- BaSrTi2O6 [Amm2], +2% biaxial strain in the (001) plane: rigid-ion Morse (force field) (remark: doubtful) volume 13 Å³ per atom
- orthorhombic Sc2PbSnO6 [Pmm2]: PBEsol lattice constant a 3.521 Å, lattice constant b 7.515 Å, lattice constant c 5.953 Å, density 5.395 g/cm³, mean distance to the nearest neighbour 2.063 Å
- Sc3NiC4 [Immm]: LAK density of states within about 0.2 eV of the Fermi level 0.197 states/eV per atom
- PbO [Pmn21]: PET-OMat-S+D3(BJ) (machine-learned potential) volume 19 Å³ per atom [experiment: PbO (P4/nmm): volume = 19.63 Å³/atom (78 K, diffraction)]